triclinic SnGe2Te2Se (space group P1, triclinic)
functional: PBEsol
volume: 27 Å^3/atom

tetragonal PdPt3SiGe3 (space group I4mm, tetragonal)
functional: PBE
volume: 16 Å^3/atom

rhombohedral Na2TaNbO6 (space group R3, rhombohedral)
functional: SevenNet-0 (machine-learned potential)
volume: 12 Å^3/atom

CsRbH2 (space group P4/mmm)
functional: WC
volume: 29 Å^3/atom

Si2GeC (space group P-4m2)
functional: MS2
volume: 15 Å^3/atom

monoclinic Hf4AgCu (space group C2/m, monoclinic)
functional: PBEsol
volume: 19 Å^3/atom

MgO
functional: MACE-MPA-0+D3(BJ) (machine-learned potential)
volume: 9 Å^3/atom
experiment: volume = 9.34 Å³/atom (diffraction)

hexagonal SnGe (space group P6_3mc, hexagonal)
functional: GFN1-xTB (tight binding)
volume: 28 Å^3/atom